crystal & space group & system & functional & remark & result & experiment \\
\hline
La3AgN3 & P4/mmm & - & DFT (LDA) & - & density of electronic states g(E) within roughly 0.2 eV on either side of the Fermi level 0.324 states/eV per atom & - \\
Rb$_2$AgAuSe$_2$ & P-6m2, No. 187 & - & PET-MAD-S 1.6+D3(BJ) (machine-learned potential) & - & volume 29 Å3/atom & - \\
Pb$_2$CdSnSe$_4$ & R3m, No. 160 & +1.6% uniaxial strain along [0001], other dimensions held & MACE-MPA-0 (machine-learned potential) & without LO-TO splitting & highest Γ-point phonon frequency 163 cm^-1 & - \\
HgIn$_2$Te$_3$Se & Cm, No. 8 & - & mBEEF & - & volume 35 Å3/atom & - \\
rhombohedral lanthanum aluminum oxide & - & - & DFT (r2SCAN) & - & E$_f$ -3.6 eV atom⁻¹ & formation enthalpy -3588 kJ/mol for La2Al2O6 (298 K) \\
BeCdGeTe4 & I-4 & - & DFT-PBEsol & without LO-TO splitting & highest Γ-point phonon frequency 452 cm^-1 & - \\
h-boron nitride & P6$_3$/mmc, No. 194 & +2.4% shear strain between [11-20] and [0001] & HSE12s & - & calculated bandgap 5.7 eV & unstrained BN (hexagonal, P63/mmc): band gap 5.8 eV (298 K) \\
V$_2$Tl & I4/mmm, No. 139 & - & MACE-MPA-0 (machine-learned potential) & - & lowest optical phonon frequency at Γ (imaginary shown as negative) 94.83 cm^-1 & - \\
LiAlO$_2$ (lithium metaaluminate) & R-3m, No. 166 & - & rSCAN & doubtful: it includes the strain energy of another functional's geometry & E$_f$ -2.8 eV atom⁻¹ & LiAlO2 (P41212): formation enthalpy -1190 kJ/mol (298 K, Kubaschewski's thermochemical tables) \\
LaGaSe$_2$ & P2$_1$, No. 4 & - & HISS+SOC & - & Debye temperature from elastic wave velocities 276.3 K & - \\
Y$_2$SiBr$_2$ & R-3m, No. 166 & - & r²SCAN+D3(BJ) & - & lowest optical phonon frequency at Γ (imaginary shown as negative) 76.05 cm^-1 & - \\
Ta2VC2Si & I4mm & - & DFT-PBEsol & - & E$_f$ -0.3 eV atom⁻¹ & - \\
Hg$_2$SiSeS$_3$ & P1, No. 1 & - & DFT-PBEsol & - & calculated bandgap 1.1 eV & - \\
AgInSnS$_4$ & I-4, No. 82 & - & r²SCAN+SOC & - & volume 26 Å3/atom & - \\
Hf$_4$PtS$_6$Se$_4$ & P3m1, No. 156 & - & PET-MAD-S 1.6+D3(BJ) (machine-learned potential) & - & G$_{Hill}$ 24.22 GPa; Hill-averaged Young's modulus 59.78 GPa; c$_{11}$ 134.6 GPa; c$_{12}$ 29.50 GPa; c$_{13}$ 11.22 GPa; c$_{33}$ 35.84 GPa & - \\
ordered Ga$_{0.625}$Al$_{0.375}$P & R3m, No. 160 & - & PET-OMAD-S (machine-learned potential) & - & lowest optical phonon frequency at Γ (imaginary shown as negative) 39.12 cm^-1; isotropic average of the lattice thermal conductivity tensor at 300 K 42.27 W/mK; κ$_{lat}$ ⊥ c at 300 K 50.12 W/mK; c-axis κ$_{lat}$ at 300 K 26.57 W/mK; average lattice thermal conductivity of the isotopically pure crystal at 300 K 44.05 W/mK & - \\
CaSn$_2$Se$_3$ & Immm, No. 71 & - & DFT-PBEsol & - & calculated bandgap 0.4 eV & - \\
LiNa$_2$BN$_2$ & I4/mmm, No. 139 & - & rSCAN & - & calculated bandgap 1.7 eV & - \\
Sn$_4$Ge$_2$SeTe$_5$ & P3m1, No. 156 & - & DFT-PBEsol & - & B$_0$ 43 GPa & - \\
ordered AlP$_{0.25}$As$_{0.75}$ & P-4m2, No. 115 & - & DFT (r2SCAN) & - & volume 22 Å3/atom & - \\
LaSc2Cu & P4mm & - & hybrid DFT (HSE06) & - & lowest optical phonon frequency at Γ (imaginary shown as negative) 77.05 cm^-1 & - \\
Co3PdMn4 & Im-3m & - & r²SCAN+rVV10 & - & volume 12 Å3/atom & - \\
ScSe (scandium monoselenide) & P6$_3$mc, No. 186 & - & hybrid DFT (HSE06) & - & density of electronic states g(E) within roughly 0.2 eV on either side of the Fermi level 1.364 states/eV per atom; average Fermi velocity 1.668 10⁵ m/s & - \\
Pt3Tl & Pm-3m & - & hybrid DFT (HSE06) & - & density of electronic states g(E) within roughly 0.4 eV on either side of the Fermi level 0.593 states/eV per atom; highest Γ-point phonon frequency of the simulation cell 168.1 cm^-1 & - \\